First-principles data

DD-RSH-CAM gives Al8C2S7O in #8 ((010)-plane biaxial strain: -1.5%) a theoretical bandgap energy of 3.55 eV.
r²SCAN predicts that NbPdSi in #62 has a maximum first-shell Si–neighbour separation r_max of 2.757 Å.
PBEsol gives BaLi4GeSi2 in P4/mmm a mean density of states in a window of roughly ±0.2 eV centred on E_F of 0.522 states/eV per atom, a shear modulus (VRH average) of 16.02 GPa, a Young's modulus (Voigt–Reuss–Hill average) of 40.93 GPa, a C11 of 57.66 GPa, a C12 of 24.28 GPa and a C13 of 18.61 GPa.
r²SCAN predicts that C4H10Cl2N6O4Zn in P21/c (at 8 GPa) has a maximum first-shell H–neighbour separation r_max of 1.022 Å and a dilatation ΔV/V of -19.41 %.
LDA gives RuNiCuAl2 in P3m1 (at 3 GPa) (remark: doubtful: the average over energy may be far from the value at the Fermi level itself, and can even change the other way) a mean density of states in a window of roughly ±0.2 eV centred on E_F of 0.412 states/eV per atom.
PBEsol predicts that Ba2CuOsO6 in I4/m (-1.5% biaxial strain in the (001) plane) has a mean density of states in a window of roughly ±0.2 eV centred on E_F of 0.641 states/eV per atom, a near-E_F spin polarization of 63.35 %, a maximum local spin moment of 0.515 Bohr magnetons, an energy difference ΔE with respect to the unstrained lattice of 0.608 meV atom⁻¹ and a half-trace of the in-plane stress tensor (compression negative) of -1.099 GPa.
r²SCAN predicts that V3RhPt4 in #38 (16 GPa) has a mean density of states in a window of roughly ±0.2 eV centred on E_F of 0.918 states/eV per atom.
PBE gives η-carbide W6Co6C a V/N of 12.4 Å³ per atom.
GAM gives C10H18Br2N4S2Sn in #2 (remark: doubtful) a hole conductivity effective mass (directional harmonic mean) of 4.810 m0.
PBEsol predicts that lithium tetraselenophosphate in #121 has a softest optical mode frequency at q = 0 (negative if unstable) of 43.86 cm-1, a ⟨ε_∞⟩ of 5.401 and an orientationally averaged refractive index in the long-wavelength limit of 2.324.
rVV10 gives C3H6S in #14 (3 GPa) a V/N of 8.3 Å³ per atom.
r²SCAN gives V3C in #63 a V/N of 10.8 Å³ per atom.
TASK predicts that dilithium peroxide in #64 (remark: doubtful) has an electron effective mass m* of 1.78 m0.
vdW-DF3-opt1 gives TaNiGa in F-43m a V/N of 15.3 Å³ per atom.
PBEsol gives YGaSiGe in #123 a theoretical bandgap energy of 0.00 eV.
r²SCAN predicts that orthorhombic dichromium boride (ε = +4.5% along [100], all other strain components zero) (remark: doubtful: the average over energy may be far from the value at the Fermi level itself, and can even change the other way) has a mean density of states in a window of roughly ±0.4 eV centred on E_F of 0.781 states/eV per atom.
LDA predicts that TiCu2Ga in Fm-3m has a V/N of 12.6 Å³ per atom.
ωB97X predicts that Mn2HfTeO8 in Cmmm (spins ferromagnetic) has a theoretical bandgap energy of 1.84 eV.
LAK predicts that MnCo7 in #225 ((001)-plane biaxial strain: +2%) has a mean density of states in a window of roughly ±0.2 eV centred on E_F of 0.540 states/eV per atom, a near-E_F spin polarization of -55.66 % and a maximum local spin moment of 3.323 Bohr magnetons.
PBEsol+DMFT predicts that FeCo9Ni2 in #156 has a largest persistent d-electron local moment in the paramagnet of 1.541 Bohr magnetons, a max. instantaneous d moment of 2.270 Bohr magnetons and a quasiparticle mass renormalisation of 2.148.
HSE06 predicts that Ni2SSe2 in #166 (6 GPa) has a theoretical bandgap energy of 0.00 eV.
HSE06 predicts that Li2CaMgF6 in #146 has a theoretical E_g^dir of 9.699 eV.
MEAM (force field) predicts that CoNi5 in #189 (remark: without LO-TO splitting) has a highest optical phonon frequency at Γ of 306 cm-1.
PBEsol gives Cu2O in Fm-3m a mean density of states in a window of roughly ±0.2 eV centred on E_F of 1.407 states/eV per atom and a mean Fermi velocity ⟨v_F⟩ of 1.111 10⁵ m/s.
PBEsol gives ordered Mg0.875Cd0.125O in #166 a formation energy from the elements of -2.58 eV per atom.
In experiments on GdNbO4 (C2/c), the optical gap is 4.93 eV (from a fit that allows for excitons, at an unstated temperature, by diffuse reflectance, on a powder). r²SCAN predicts that gadolinium orthoniobate in #88 ((001)-plane biaxial strain: +2.4%) has a theoretical bandgap energy of 4.27 eV.
HSE06 predicts that Cu2MnGeS4 in #121 ((001)-plane biaxial strain: +2%) has a magnetic moment per atom of 0.62 Bohr magnetons per atom.
PBEsol predicts that TiNbN2 in P4/mmm (-1.6% biaxial strain in the (001) plane) has a theoretical bandgap energy of 0.00 eV.
PBEsol predicts that NpSi3 in #123 ((001)-plane biaxial strain: +1.6%) has a relative change in the (001) interplanar spacing of -0.729 %.
WC predicts that TlRbK2Cl4 in P2/m (remark: doubtful) has a hole conductivity effective mass (directional harmonic mean) of 1.734 m0.
SevenNet-l3i5 (machine-learned potential) predicts that MnCo15 in #221 (remark: without LO-TO splitting) has a highest optical phonon frequency at Γ of 270 cm-1.
HSE06 gives Ta2CoZn in #123 a V/N of 14.9 Å³ per atom.